Calculated properties

crystal & space group & functional & remark & compression modulus [GPa] & measured \\
\hline
Hg$_3$BeS$_4$ & No. 121 & PET-OMAD-S (machine-learned potential) & - & 66 & - \\
CdHg2Se2Te & Imm2 & r2SCAN & - & 46 & - \\
ZnRu$_2$Y$_3$ & No. 123 & PBEsol & - & 95 & - \\
AlK$_2$LiCl$_6$ & No. 225 & PBEsol & - & 28 & - \\
Ti$_2$N$_2$S & No. 164 & PET-OMAD-S (machine-learned potential) & - & 177 & - \\
SrYCuS3 & Cmcm & PET-OMat-S (machine-learned potential) & - & 56 & - \\
BaSr3Sn2S8 & C2 & MACE-MPA-0 (machine-learned potential) & - & 30 & - \\
CuNaC$_2$ & No. 123 & HISS+SOC & - & 44 & - \\
ordered Hg$_{0.75}$Zn$_{0.25}$Se$_{0.25}$Te$_{0.75}$ & No. 25 & PBEsol & - & 46 & - \\
InAuPt$_2$ & No. 123 & HISS & - & 196 & - \\
MoB2 & P63/mmc & PBEsol & - & 316 & MoB2 (R-3m): bulk modulus 296 GPa (powder, synchrotron XRD in diamond anvil cell) \\
MgAuZn & Pm & PET-MAD-S 1.6 (machine-learned potential) & - & 83 & - \\
TaCaN$_2$ & No. 166 & PBEsol & - & 214 & - \\
CuRh$_2$Ta & No. 123 & PBEsol & - & 257 & - \\
PdZr$_2$Si$_2$ & No. 71 & MACE-MPA-0 (machine-learned potential) & - & 144 & - \\
Pd$_2$Au$_3$NiCr$_2$ & No. 69 & r2SCAN & - & 153 & - \\
Rh$_2$BaGeAs & No. 107 & HSE06 & - & 78 & - \\
TaTi$_2$ZrN$_4$ & No. 10 & SevenNet-0 (machine-learned potential) & - & 273 & - \\
Ta2Mn2Ir3Rh & Fmmm & PET-OMat-S (machine-learned potential) & - & 208 & - \\
TiSi$_2$C$_3$ & No. 156 & PET-OMAD-S+D3(BJ) (machine-learned potential) & - & 197 & - \\
PdNi$_5$Ti$_2$ & No. 21 & PBEsol & doubtful: it relaxed to a cell whose proportions differ from the given one's by over 8% & 210 & - \\
CuRhAgSi & No. 216 & HSE06 & - & 175 & - \\
AgCuY & No. 12 & PBEsol & - & 92 & - \\
ordered Hf$_{1.5}$Ti$_{2.5}$In & No. 5 & PBEsol & - & 112 & - \\
InNiRhSc & No. 216 & PBEsol & - & 149 & - \\
Ga$_2$Pt$_4$HfY & No. 187 & PBEsol & - & 166 & - \\
MoZr$_5$N$_6$ & No. 187 & SevenNet-l3i5 (machine-learned potential) & - & 272 & - \\
Zn$_4$BeMgSe$_6$ & No. 156 & PET-OMat-S (machine-learned potential) & - & 55 & - \\
PtMg$_2$O$_4$ & No. 65 & MACE-MPA-0 (machine-learned potential) & - & 109 & - \\
C$_2$BiO$_3$ & No. 12 & rVV10 & - & 45 & - \\
ordered Nb$_{0.5}$Ta$_{0.5}$C & No. 99 & PET-OMAD-S (machine-learned potential) & - & 292 & - \\
Zr6PtZn & Pm-3 & MACE-MPA-0 (machine-learned potential) & - & 106 & - \\